Simulation summary

| Compound | Symmetry | System | experiment | Method | Remark | Result |
|---|---|---|---|---|---|---|
| gaseous Si(NH3) | - | name: amminesilicon | - | r²SCAN-D4//ωB97X-D3(BJ) | not checked against measurements | vertical ionization energy 6.67 eV; adiabatic ionisation energy 6.60 eV; electron affinity (adiabatic, anion in loosely held pieces) 0.65 eV; anion VDE (anion is a weakly bound complex of fragments) 1.72 eV |
| gas-phase reaction AlH2F → AlH + HF | - | - | - | PBE0-D3(BJ) | not checked against measurements | reaction enthalpy change, ΔH<sub>rxn</sub> (298 K) 294.6 kJ/mol; reaction entropy at a temperature of 298 K and a pressure of 1 bar 120 J/(mol K) |
| Cu(111) with adsorbed CH<sub>3</sub>C(CH)NC(CH<sub>3</sub>)(O)O | - | - | - | rev-vdW-DF2 | - | net charge of the adsorbed species by Bader analysis -1.64 e; work function shift on adsorption at 1 adsorbate per 0.9 nm² -0.62 eV; upper end of the adsorbate's harmonic vibrational spectrum 3065 cm-1 |
| gas-phase reaction GeCl3(NH2) → GeCl3 + NH2 | - | - | - | r²SCAN-D4//PBE0-D3(BJ) | not checked against measurements | bond dissociation energy at 298 K (as an enthalpy) 324.1 kJ/mol |
| hydroxylated α-cristobalite SiO<sub>2</sub>(101) (single silanols, 4.9 OH/nm²) | - | O atom (in a molecule with no bond to the surface; bonded to C and Si; one of 2 alike) of intact adsorbed (3-aminopropyl)triethoxysilane, adsorbed at a surface density of 0.61 × 10¹⁴ per cm² | - | r²SCAN on r²SCAN+rVV10 geometries | - | initial-state Bader charge of O (no core hole) -1.41 e; final-state partial charge on O from Bader analysis, including the charge of the core hole -0.79 e; screening electrons gained by the adsorbate with the core hole (Bader count, which overstates charge transfer) 0.05 |
| an isolated pair of neutral Ge and Os atoms | - | lowest electronic state found, relative to the separate atoms | - | scalar-relativistic PBE0 | not checked against measurements; lacks spin-orbit coupling, which matters here | potential energy of interaction with the atoms 1.6 Å apart 7.959 eV; potential energy of interaction with the atoms 1.8 Å apart -0.082 eV; potential energy of interaction with the atoms 2 Å apart -3.105 eV |
| clean NiSi(010) with adsorbed WCl<sub>5</sub>, face indexed in Pnma with b the shortest axis | - | 0.89 intact molecules per nm² | - | r²SCAN+rVV10 | the thin slab distorts; the surface is metastable, as it has a lower form; at best metastable, as a reacted form is lower in r2SCAN+rVV10 | deformation energy of the substrate 0.40 eV; ΔE<sub>def</sub> of the adsorbate 3.63 eV; interaction energy between the distorted adsorbate and distorted surface -7.74 eV; nonlocal dispersion component of E<sub>ads</sub> -0.78 eV; zero-point energy change upon adsorption (ΔZPE) 0.02 eV; highest normal-mode wavenumber of the adsorbate in the harmonic approximation 384 cm-1 |
| Zr<sub>2</sub>CuSi<sub>4</sub> | Cmcm, orthorhombic | r2SCAN-optimized geometry with lattice parameters c < a < b | - | r²SCAN + Boltzmann transport with a constant mean free path | not checked against measurements | orbital MR (B ⊥ I, Bλ = 100 T nm, three-axis average) 3.2 %; orbital MR (B ⊥ I, Bλ = 1000 T nm, three-axis average) 82 %; orbital LMR at B × MFP = 100 T nm (mean of three axes) 1.3 %; orbital LMR at B × MFP = 1000 T nm (mean of three axes) 18 % |
| gaseous LiH | - | name: lithium hydride | - | r²SCAN-D4//ωB97X-D3(BJ) | this method's mean absolute error is over its lab check's limit; more diffuse functions might bind the anion more | adiabatic electron affinity E<sub>ea</sub> 0.40 eV |
| decomposition of surface-bound SiHBr<sub>3</sub> to surface-bound SiHBr<sub>2</sub> and bromine adatom on Mo(110) | - | - | - | harmonic transition-state theory on rev-vdW-DF2 | this method missed its lab check on barriers; it probably has a faster way to split | log10(k<sub>f</sub>/s⁻¹) at 200 °C 12.6; log10(k<sub>f</sub>/s⁻¹) at 300 °C 12.6; log10(k<sub>f</sub>/s⁻¹) at 400 °C 12.6; log10 of the reverse rate coefficient in s⁻¹ per surface site at 300 °C, for unit coverages of the reacting species -10.2; log10 of the reactive sticking coefficient at 300 °C 0.0 |
| LuAu2In | Fm-3m | - | a = 6.822 Å (diffraction) | DFT (PBEsol) | - | lattice parameter a 6.809 angstrom |
| rutile-type TiO<sub>2</sub> | - | (111)-oriented film under -0.5% biaxial strain, space group C2/m | - | r²SCAN+rVV10 | not checked against measurements | avg. bond distance for Ti 1.951 angstrom; smallest nearest-neighbor distance around Ti 1.941 angstrom; Ti-site ECoN 6; max. Ti displacement from ideal site 0.00 angstrom; max. O displacement from ideal site 0.01 angstrom |
| Hf(HI)(NH)I adsorbed on Hf/N-terminated HfN(100) | - | - | - | rev-vdW-DF2 | the program warned about an electronic state; some starts fell apart, so it may be short-lived | net charge of the adsorbed species by Bader analysis -0.62 e; work function shift on adsorption at 1 adsorbate per 1.03 nm² 1.01 eV; upper end of the adsorbate's harmonic vibrational spectrum 3428 cm-1 |
| c-Si | - | boron substitutional complexed with a gold substitutional, charge +1, spin 1/2, about C3v symmetry, nucleus: Si with 3 Si at 2.35 to 2.37 Å and 1 Au at 2.51 Å, 4.09 Å from the atom with the most spin, mean of 3 alike | - | HSE06 hybrid DFT | sensitive to the k-mesh; rough, as it's sensitive to the k-mesh; the isotropic part lacks core polarization | A<sub>iso</sub>(²⁹Si) -13.8 MHz; silicon-29 dipolar hyperfine coupling constant (A∥ − A<sub>iso</sub>)/2 -4.50 MHz |
| hydroxylated monoclinic ZrO2(-111), with 4.5 bridging OH per nm² | - | MoO2Cl2 adsorbed on a full inhibitor layer of acetic acid (bound by AcOH + OH* → C2H3O2* + H2O; 4.5 per nm²), 1.33 nm² cell, gas at 10 Pa | - | transition-state theory on r²SCAN+rVV10 | not checked against measurements; with estimated vibrations | log10 of the equilibrium fractional coverage by the intact molecule at 400 °C, ignoring reactions -0.8 |
| Y-doped wurtzite Ga<sub>0.75</sub>Sc<sub>0.25</sub>N with Y on 2.08% of cation sites | - | zero stress, single Ga<sub>35</sub>Sc<sub>12</sub>YN<sub>48</sub> SQS, homogeneous polarization switching via the nonpolar h-BN-like phase | - | r²SCAN+rVV10 | this method missed its lab check; real films switch at far lower fields | theoretical intrinsic coercivity from the steepest slope of the polarization-reversal path, forward 24.8 MV/cm; homogeneous-switching coercive field from the path's steepest slope, backward 24.5 MV/cm |
| InGaZnO<sub>4</sub> (space group R3m) with 6.25% Hf substitution on the Ga sublattice (7.7×10²⁰ cm⁻³) | - | Ga/Zn layer-ordered crystal, periodic neutral dopants, pristine r2SCAN cell, no SOC | - | TASK on r²SCAN geometries | the same calculation in HSE06 missed its lab check | E<sub>F</sub> − E<sub>V</sub> 3.600 eV; blue shift of the absorption edge 0.931 eV; electron optical mass 0.406 mₑ; Drude plasma frequency 1.61 eV |
| reaction IrCl(CO)3(g) + Al(CH3)3(g) + 1/2 H2(g) → Ir(s) + Al(CH3)2Cl(g) + 3 CO(g) + CH4(g) | - | - | - | ωB97M-V with measured sublimation enthalpies | this method missed its lab check | ΔH(298 K) of reaction -0.75 eV |
| gas-phase dissociative electron attachment e⁻ + Mo(NtBu)2(NMe2)2 → Mo(NtBu)(NMe2)2⁻ + NtBu | - | - | - | ωB97M-V//ωB97X-D3(BJ) | not checked against measurements | thermochemical threshold at 0 K 4.05 eV |
| amorphous InGaZnO4 (cooled at 3 K/ps) | - | O atom (neighbours Ga at 1.88 Å (which has 4 O), In at 2.22 Å (6 O), In at 2.28 Å (5 O), In at 2.31 Å (6 O)), defect-free, quenched sample 2 | - | r²SCAN ΔSCF | not checked against measurements; a learned potential made the glass | O 1s core-level shift (CLS) from the mean O binding energy in the pristine film 0.05 eV |
| 4H-SiC | - | interstitial silicon, 4H polytype, charge +3, spin 1/2, about C3v symmetry, nucleus: Si with 4 C at 1.83 to 2.06 Å and 1 Si at 2.36 Å, 2.36 Å from the atom with the most spin, mean of 3 alike | - | DD-PBE0 on HSE06 geometries | this charge is never the stable one | Voronoi spin population of the atom 0.039 electrons |
| orthorhombic-phase (100) HfO<sub>2</sub> on top of a-SiO<sub>2</sub> | - | O atom (bonded to 2 Si at 1.58 to 1.82 Å with an angle of 89°; 2.4 Å from the defect's centre; 2.3 Å into the amorphous SiO2 from the interface) at interstitial O (charge -2; 4.1 Å into the amorphous SiO2 from the interface) in a stack | - | PBEsol ΔSCF on HSE06 geometries | atoms' shifts narrowly missed their lab check; one small model of the interface; atoms move off their sites | final-state contribution to the O 1s core-level shift relative to the same atom without the defect -0.54 eV |
| hydroxylated (0001) surface of α-Al<sub>2</sub>O<sub>3</sub> at a bridging OH coverage of 15.3 nm⁻² | - | band of the bend of OH bonded to two Al (the 3rd highest in wavenumber of 4 such; 2 modes per cell) at the reacting site before the step O-H* + O-MoF5* → (O)2MoF4* + HF (earlier: MoF6 binds at O-H and loses F as HF), lateral cell size 1.4 nm² | - | DFT (PBEsol) | not checked against measurements; less sure, as it couples to atoms that were held; rough, from few k-points | IR intensity per cell summed over both in-plane directions 570 km/mol |
| β-Si<sub>3</sub>N<sub>4</sub> | - | hydrogen interstitial complexed with boron replacing silicon, overall spin moment 1 μB when the defect charge is -1, 0 μB when it is -2, metastable arrangement when it is -1 | - | r2SCAN meta-GGA | it has rearranged away from the named sites; one charge is never the lowest (negative U); the pair isn't bound at some charges; this method missed its lab check | trap level E<sub>t</sub> − E<sub>v</sub> (2-/1-) 1.59 eV; trap depth E<sub>c</sub> − E<sub>t</sub> (2-/1-) 3.40 eV |
| non-crystalline SiC hydrogenated to 42 at.% H (cell formula Si<sub>40</sub>C<sub>44</sub>H<sub>60</sub>) | - | reaction Si-H + HF → Si-F + H2 of one molecule with one Si-H bond, for one 1.49 Å bond picked to give a low-energy transition state, where H bonded to 1 Si is displaced from a four-coordinate Si (H at 1.49 Å, C at 1.85, 1.93 and 1.97 Å) | - | transition-state theory on r²SCAN+rVV10 | not checked against measurements; the glass is a bond-switching model; no tunnelling or back reaction | log10 of the attempt frequency in s⁻¹ at 900 °C, including the zero-point energy factor 12.7 |
| the gas-phase reaction Cu(P(CH3)3)Cp → Cu(P(CH3)3) + Cp | - | - | - | ωB97M-V//PBE0-D3(BJ) | not checked against measurements; unsure, as CCSD(T) disagrees | molar enthalpy of reaction at 298 K 363.1 kJ/mol |
| splitting of Si(OSiH<sub>3</sub>)<sub>2</sub>(CH<sub>3</sub>)–OSiH<sub>3</sub> (a cluster mimicking low-k organosilica) at the Si–O bond by H<sub>2</sub>F<sub>3</sub>⁻ under aqueous conditions | - | 3 additional explicit water molecules, 1 M etchant, associative mechanism | - | ωB97M-V/C-PCM//B3LYP-D4 | this method missed its lab check | ΔG‡ at 25 °C (maximum rise in G from the reactants or any prior minimum) 74.9 kJ/mol; log10 of the per-bond transition state theory rate in s⁻¹ at 25 °C in 1 M etchant -0.3 |
| Heusler LiAg<sub>2</sub>In | - | DFT-r2SCAN optimised crystal structure | - | r²SCAN with spin–orbit coupling + Boltzmann transport with a constant relaxation time | the same calculation in r2SCAN missed its lab check on Hall coefficients for a constant mean free path | ordinary Hall effect (OHE) coefficient at 295 K (weak field, negative for electrons) 0.634 ×10⁻¹⁰ m³/C |
| a Si dangling bond (backed by two O and one Si) near the interface of SiO2 on Si0.75Ge0.25(110) strained to Si | - | 1.4 Å into the amorphous SiO2 from interface 1, total charge +1, reaction: Si-H + H in a bond of the channel → bare Si + H2 | - | HSE06 hybrid DFT | one path at one site in one model; this method missed its lab check | energy barrier from the initial state to the transition state 1.43 eV; reverse activation energy 1.21 eV; reaction energy (negative = exothermic) 0.21 eV |
| oxidative attack of aqueous HO<sub>2</sub>⁻ on the Si–Sn bond of the SiH<sub>2</sub>(OH)–SnH<sub>3</sub> cluster model of SiGeSn | - | 3 additional explicit water molecules, 1 M etchant, stepwise oxidation | - | r²SCAN-D4/SMD//B3LYP-D4 | this method missed its lab check; the change with temperature is unreliable | log10 of the per-bond transition state theory rate in s⁻¹ at 80 °C in 1 M etchant 7.4 |
| pre-reaction complex for the gas-phase abstraction reaction RhH(CO)<sub>4</sub> + OH → Rh(CO)<sub>4</sub> + H<sub>2</sub>O | - | total electron spin 1/2 | - | PW6B95-D3(BJ)//ωB97X-D3(BJ) | not checked against measurements | ΔH(298 K) relative to separated reactants -49.2 kJ/mol |
| RuAl | Pm-3m, cubic | (110) antiphase boundary, 1/2[1-11] translation, with the structure then moved off ideal parallel to the fault plane | - | PBEsol on r²SCAN geometries | the same calculation in r2SCAN missed its lab check | planar fault energy 592 mJ/m² |